First-principles data

When the iron cadmium oxide Fe5CdO8 (F-43m, no. 216) is calculated with rSCAN, the mean density of states in a window of roughly ±0.4 eV centred on E_F is 0.317 states/eV per atom, the electron spin polarization in an energy window around E_F is -64.28 % and the maximum atom-resolved spin moment is 3.944 μB.
When CSnO4 (R-3m, no. 166) (at 8 GPa) is calculated with DFT (PBE) (remark: doubtful), the mean density of states in a window of roughly ±0.4 eV centred on E_F is 0.378 states/eV per atom.
We ran optB88-vdW on Mo2W2SeTe7 (Pm, no. 6) and found that its mean density of states in a window of roughly ±0.4 eV centred on E_F is 0.342 states/eV per atom.
We ran PBE+D3(BJ) on the niobium rhenium sulfide NbReS4 (P-3m1, no. 164) and found that its mean density of states in a window of roughly ±0.4 eV centred on E_F is 0.696 states/eV per atom, its electron spin polarization in an energy window around E_F is 6.66 % and its maximum atom-resolved spin moment is 0.334 μB.
When GeSi8C3 (Cm, no. 8) is calculated with rev-vdW-DF2, the mean density of states in a window of roughly ±0.4 eV centred on E_F is 0.103 states/eV per atom.
We ran DFT (PBE) on Ge (C2/m) and found that its mean density of states in a window of roughly ±0.4 eV centred on E_F is 0.436 states/eV per atom.
When InB6Sb7 (R3m, no. 160) is calculated with RPBE, the mean density of states in a window of roughly ±0.4 eV centred on E_F is 0.199 states/eV per atom.
When MoTa3S7Se (P3m1, no. 156) is calculated with r²SCAN+SOC (remark: doubtful), the mean density of states in a window of roughly ±0.4 eV centred on E_F is 0.442 states/eV per atom.
When CaZn2 (Imma) is calculated with DFT (PBEsol), the mean density of states in a window of roughly ±0.4 eV centred on E_F is 0.538 states/eV per atom and the m.p. is 951.8 K. As measured, it has a melting point of 977 K.
We ran PBEsol+D3(BJ) on the indium silver oxide In3Ag5O4 (C2/m, no. 12) and found that its mean density of states in a window of roughly ±0.4 eV centred on E_F is 0.224 states/eV per atom.
We ran DFT (r2SCAN) on the cobalt hafnium zirconium silicide Co6HfZr2Si6 (C2/m, no. 12) (+0.8% biaxial strain in the (001) plane) and found that its mean density of states in a window of roughly ±0.4 eV centred on E_F is 0.513 states/eV per atom, its strain energy per atom is 2.115 meV atom⁻¹ and its half-trace of the in-plane stress tensor (compression negative) is 3.211 GPa.
We ran LAK on the hafnium tungsten titanium oxide HfWTi2O8 (Cmmm, no. 65) and found that its mean density of states in a window of roughly ±0.4 eV centred on E_F is 0.269 states/eV per atom, its electron spin polarization in an energy window around E_F is 77.04 % and its maximum atom-resolved spin moment is 1.286 μB.
When the W-Mo-Ir-Pt compound WMo7Ir5Pt3 (Pm, no. 6) (+2% uniaxial strain along [001]) is calculated with DFT (PBE), the mean density of states in a window of roughly ±0.4 eV centred on E_F is 0.605 states/eV per atom.
When the niobium tungsten molybdenum sulfide NbW2MoS8 (Pmm2, no. 25) (-2% biaxial strain in the (010) plane) is calculated with DFT (PBE) (remark: doubtful), the mean density of states in a window of roughly ±0.4 eV centred on E_F is 0.237 states/eV per atom.
When the Au-Pd-Sn compound Au5PdSn6 (P-3m1, no. 164) is calculated with vdW-DF, the mean density of states in a window of roughly ±0.4 eV centred on E_F is 0.405 states/eV per atom.
When the lead silicide PbSi2 (P3m1, no. 156) is calculated with SCAN, the mean density of states in a window of roughly ±0.4 eV centred on E_F is 0.226 states/eV per atom.
We ran DFT (PBEsol) on Sr3ZrRhO7 (I4mm) and found that its mean density of states in a window of roughly ±0.4 eV centred on E_F is 0.374 states/eV per atom, its electron spin polarization in an energy window around E_F is -29.76 % and its maximum atom-resolved spin moment is 0.569 μB.
We ran DFT (PBE) on Sn5Si9 (R3m) and found that its mean density of states in a window of roughly ±0.4 eV centred on E_F is 0.071 states/eV per atom.
We ran WC on the molybdenum rhenium sulfide Mo3ReS8 (P-6m2, no. 187) and found that its mean density of states in a window of roughly ±0.4 eV centred on E_F is 0.254 states/eV per atom.
When Ta3AlC2 (P63/mmc) is calculated with DFT (PBE), the mean density of states in a window of roughly ±0.4 eV centred on E_F is 0.195 states/eV per atom.
When the Ti-W-Co compound TiWCo4 (R-3m, no. 166) is calculated with DFT (PBEsol), the mean density of states in a window of roughly ±0.4 eV centred on E_F is 1.490 states/eV per atom, the electron spin polarization in an energy window around E_F is -10.59 % and the maximum atom-resolved spin moment is 0.386 μB.
When W3Mo (P2/m) is calculated with PW91, the mean density of states in a window of roughly ±0.4 eV centred on E_F is 0.536 states/eV per atom.
We ran DFT-LDA on Cr5Te8 (C2/m) (+1% biaxial strain in the (001) plane) (remark: doubtful) and found that its mean density of states in a window of roughly ±0.4 eV centred on E_F is 0.489 states/eV per atom.
We ran DFT (r2SCAN) on the vanadium aluminum nitride V3Al2N (P4_132, no. 213) (+1% biaxial strain in the (001) plane) and found that its mean density of states in a window of roughly ±0.4 eV centred on E_F is 0.559 states/eV per atom, its strain energy per atom is 2.899 meV atom⁻¹ and its half-trace of the in-plane stress tensor (compression negative) is 3.972 GPa.
When the barium arsenide Ba4As3 (I-43d, no. 220) is calculated with DFT (r2SCAN), the mean density of states in a window of roughly ±0.4 eV centred on E_F is 0.652 states/eV per atom.
We ran LAK on the Mn-Pd compound MnPd2 (Pnma, no. 62) and found that its mean density of states in a window of roughly ±0.4 eV centred on E_F is 0.343 states/eV per atom and its maximum atom-resolved spin moment is 4.121 μB. Experimentally, it has an ordered moment of 4 μB (orthorhombic, powder, for Mn, sample with 32 at% Mn, neutron diffraction).
We ran PBE+D3(BJ) on MoVSSeTe2 (P3m1, no. 156) (at 1.5 GPa) and found that its mean density of states in a window of roughly ±0.4 eV centred on E_F is 0.353 states/eV per atom, its electron spin polarization in an energy window around E_F is -24.01 % and its maximum atom-resolved spin moment is 0.668 μB.
We ran DFT (PBEsol) on HfMoSi (Pnma) (+4.5% biaxial strain in the (001) plane) (remark: doubtful: the average over energy may be far from the value at the Fermi level itself, and can even change the other way) and found that its mean density of states in a window of roughly ±0.4 eV centred on E_F is 0.460 states/eV per atom.
We ran DFT (PBE) on the tantalum tungsten oxide Ta3WO8 (P2/m, no. 10) and found that its mean density of states in a window of roughly ±0.4 eV centred on E_F is 0.374 states/eV per atom.
When HfZr3Se8 (R-3m) (+5.4% shear strain between [0001] and [1-100]) is calculated with r²SCAN+rVV10, the mean density of states in a window of roughly ±0.4 eV centred on E_F is 0.318 states/eV per atom.
When the lanthanum bismuth antimonide La2BiSb3 (Aem2, no. 39) (-3% biaxial strain in the (001) plane, other dimensions held) is calculated with DFT-LDA (remark: doubtful), the mean density of states in a window of roughly ±0.4 eV centred on E_F is 0.404 states/eV per atom.
When NbSiC2 (P3m1, no. 156) (+1.6% biaxial strain in the (0001) plane) is calculated with DFT-LDA, the mean density of states in a window of roughly ±0.4 eV centred on E_F is 0.359 states/eV per atom.